Formula, Symmetry, System, experiment, Theory, Remark, Result
NaTlCaS2, C2/m, -, -, GW (G₀W₀@HSE06), -, calculated minimum direct band gap 3.490 eV
monoclinic BaTiS₃, #12, at the lattice parameters of BaHfS₃, "unstrained BaTiS3 (hexagonal room-temperature phase, P63cm): highest zone-centre phonon 385 cm⁻¹ (300 K, polarized Raman)", r2SCAN, without LO-TO splitting, highest phonon wavenumber at q = 0 (without LO–TO splitting) 363 1/cm
Sn3Si2, Imm2, "+1% uniaxial strain along [010], other dimensions held", -, PBEsol, -, DOS within ~0.2 eV of E_F 0.075 states/eV per atom; E(ε) − E(0) 0.868 meV atom⁻¹; uniaxial tensile stress (negative in compression) 0.990 GPa
α-Zr, -, "[112̄0], [0001] shear strain component = +3%", -, optB88-vdW, -, DOS within ~0.2 eV of E_F 1.133 states/eV per atom; Fermi velocity averaged over the Fermi surface 2.897 10⁵ m/s; direction-averaged ω_p 3.965 eV; ⟨ρλ⟩ (orientational average) 13.50 10⁻¹⁶ Ω m²